{"formula": "NaSbSSe", "sg": "R3m", "case": "neutral H interstitial, 28-atom cell, from the pure elements", "xc": "PET-OMat-S (machine-learned potential)", "formation enthalpy [eV]": 0.70}
{"formula": "alpha-HGaO₂", "xc": "PBEsol", "cell volume per atom [Å³/atom]": 8.2, "expt.": "volume 8.22 Å³/atom (293 K, diffraction)"}
{"formula": "w-BN", "sg": "P63mc", "case": "neutral H interstitial, 36-atom cell", "xc": "HSE06@PBE", "calculated largest spacing between adjacent energy levels near the Fermi level [eV]": 3.224, "calculated energy gap between occupied and unoccupied states [eV]": 2.563, "total spin magnetic moment of the cell [μ_B]": 1, "maximum atom-resolved spin moment [μ_B]": 0.150, "expt.": "undoped BN (hexagonal, P63/mmc): band gap 6.4 eV (approximate)"}
{"formula": "rhombohedral BaTiO₃", "sg": "R3m, #160", "xc": "TASK", "calculated energy gap [eV]": 3.37, "expt.": "BaTiO3 (perovskite): band gap 3.2 eV (approximate, undoped)"}
{"formula": "ramsdellite MnO₂", "case": "(100) surface plane, 18.1-Å-thick slab", "xc": "LDA", "remark": "not the ground state", "mean distance to the closest neighbouring atom [Å]": 1.839, "geometric slab thickness excluding atomic radii [Å]": 17.53, "minimum interatomic distance [Å]": 1.784}
{"formula": "LaYSc₂O₆", "sg": "Cm, #8", "xc": "SevenNet-l3i5 (machine-learned potential)", "remark": "without LO-TO splitting", "highest-frequency Γ mode without LO–TO splitting [cm^-1]": 636}
{"formula": "GaAl₂As₂Sb", "sg": "Imm2, #44", "xc": "PBEsol", "a [Å]": 4.123, "b-axis length [Å]": 12.37, "lattice parameter c [Å]": 5.825, "crystallographic density Dx [g cm⁻³]": 4.420, "mean distance to the closest neighbouring atom [Å]": 2.487, "average distance from Ga to its 4 nearest neighbors [Å]": 2.534}
{"formula": "HfScB₄", "sg": "Immm, #71", "xc": "PBEsol", "ΔH_mix relative to HfB₂ (P6/mmm) and ScB₂ (P6/mmm) [meV/atom]": -18.55, "Poisson's ratio νH in the Hill approximation": 0.122, "longitudinal wave speed cL in a polycrystal [km s⁻¹]": 8.535, "S-wave velocity of the polycrystalline material [km s⁻¹]": 5.598, "elastic Debye temperature θD [K]": 854.1}
{"formula": "Pt2Si", "sg": "P31m", "xc": "PBEsol", "a [Å]": 6.483, "lattice parameter c [Å]": 3.554}
{"formula": "ordered SnS₁.₇₅Se₀.₂₅", "sg": "P3m1, #156", "case": "As replacing S (site 7 of 7), 1/21 substitution", "xc": "LDA", "remark": "doubtful: it includes the strain energy of another functional's geometry", "ΔE_sub [eV]": 1.85}
{"formula": "Cu₂SnBi", "sg": "P6̄m2, #187", "xc": "PBE+D3", "remark": "doubtful: it includes the strain energy of another functional's geometry", "formation enthalpy [eV per atom]": 0.05}
{"formula": "ordered K₀.₅Rb₀.₅TaO₃", "sg": "C2/m, #12", "xc": "PBEsol", "average distance from Rb to its 4 nearest neighbors [Å]": 2.755, "average distance from K to its 4 nearest neighbors [Å]": 2.736}
{"formula": "Nb₂AlC MAX phase", "sg": "P6₃/mmc, #194", "case": "neutral antisite Al on the C sublattice, biaxial ε∥ = -0.75%, (0001) plane in the ordered lattice's basis, cell size 32 atoms", "xc": "PBE", "D(E) averaged from about 0.4 eV below to about 0.4 eV above EF [states/eV per atom]": 0.378}
{"formula": "InGa₄AlN₆", "sg": "P3m1, #156", "case": "Fe replacing Ga (site 2 of 4), 8.33% Fe doping", "xc": "PBEsol", "total spin magnetic moment of the cell [μ_B]": 5, "maximum atom-resolved spin moment [μ_B]": 3.740}
{"formula": "FePd", "sg": "R3̄m, #166", "case": "Ni replacing Fe, 1/16 substitution", "xc": "PBEsol", "a [Å]": 2.670, "lattice parameter c [Å]": 12.83, "average of the 12 shortest interatomic distances from the doping site [Å]": 2.651, "volumetric strain based on volume per atom [%]": -0.202}
{"formula": "antifluorite Na₂Se", "xc": "PBEsol", "highest Γ-point phonon frequency of the simulation cell [cm^-1]": 226.6}
{"formula": "HfSiC₂", "sg": "P3m1, #156", "xc": "PET-OMAD-S (machine-learned potential)", "K0 [GPa]": 166}
{"formula": "NiRu3Si8", "sg": "Pm-3m", "xc": "r2SCAN", "remark": "doubtful: it includes the strain energy of another functional's geometry", "formation enthalpy [eV per atom]": -0.31}
{"formula": "β-Li₅AlO₄", "case": "(010) surface plane, 6.4-Å-thick slab", "xc": "PBE0@PBE", "E_vac − E_VBM [eV]": 6.46}
{"formula": "ScIn₃Te₄", "sg": "I4̄2m, #121", "xc": "HSE06", "remark": "doubtful: the step to a band edge, which was taken from another method's bands, may not hold here", "calculated energy gap [eV]": 0.42}
{"formula": "CoCu2Ti", "sg": "P4mm", "case": "(110) surface, 6.4 Å film", "xc": "r2SCAN", "calculated energy gap [eV]": 0.00}
{"formula": "HfSnSi₂O₈", "sg": "I4̄m2, #119", "case": "neutral O-site vacancy (3-fold site), 36-site supercell, all Δμ = 0 relative to the elemental phases", "xc": "LDA", "remark": "doubtful: it includes the strain energy of another functional's geometry", "formation enthalpy [eV]": 5.67}
{"formula": "AgZn₂", "sg": "P6₃/mmc, #194", "case": "(101̄0) surface plane, 13.1-Å-thick slab", "xc": "r2SCAN", "surface energy [J m⁻²]": 1.01}
{"formula": "Y₂Sc₃N₅", "sg": "Immm, #71", "case": "(010) surface plane, 7.0-Å-thick slab", "xc": "PBE", "E_vac − E_VBM [eV]": 3.32}
{"formula": "CoPt", "case": "(112̄0) surface slab, parent-cubic {110} orientation, with a thickness of about 8 Å", "xc": "PBE", "D(E) averaged from about 0.2 eV below to about 0.2 eV above EF [states/eV per atom]": 1.256, "spin polarization ratio near the Fermi energy [%]": -75.01, "maximum atom-resolved spin moment [μ_B]": 2.067}
{"formula": "W₃Ge₂Si₄", "sg": "C2/m, #12", "case": "(001) surface plane, 18.0-Å-thick slab", "xc": "PBEsol", "surface energy [J m⁻²]": 2.92}
{"formula": "W₂FeB₂", "sg": "Immm, #71", "xc": "r2SCAN", "cell volume per atom [Å³/atom]": 10.2}
{"formula": "TiSSe", "sg": "P3m1, #156", "case": "2D sheet, 5L", "xc": "PBEsol", "D(E) averaged from about 0.2 eV below to about 0.2 eV above EF [states/eV per atom]": 0.254}
{"formula": "VPt3", "sg": "Pm-3m", "case": "(111) surface, 6.8 Å film", "xc": "PBE", "vacuum work function [eV]": 5.24}
{"formula": "NbMo₂CN₂", "sg": "P3m1, #156", "xc": "PBE", "a [Å]": 2.923, "lattice parameter c [Å]": 8.549}
{"formula": "ordered Hf₀.₅Ti₀.₅O₂", "sg": "Pmmm, #47", "xc": "r2SCAN", "crystallographic density Dx [g cm⁻³]": 7.002, "mean distance to the closest neighbouring atom [Å]": 2.001, "a [Å]": 3.098, "b-axis length [Å]": 6.649, "lattice parameter c [Å]": 6.685, "average distance from Hf to its 6 nearest neighbors [Å]": 2.050, "expt.": "Hf0.5Ti0.5O2 (Pbcn): density 7.21 g/cm³"}
{"formula": "AsP", "case": "(112̄0) surface slab, around 9 angstroms thick, outermost arsenic swapped out for antimony", "xc": "r2SCAN", "remark": "doubtful: the cells may differ in a second way, such as a distortion that only some of them made, so their differences needn't come from the stated change", "D(E) averaged from about 0.2 eV below to about 0.2 eV above EF [states/eV per atom]": 0.102}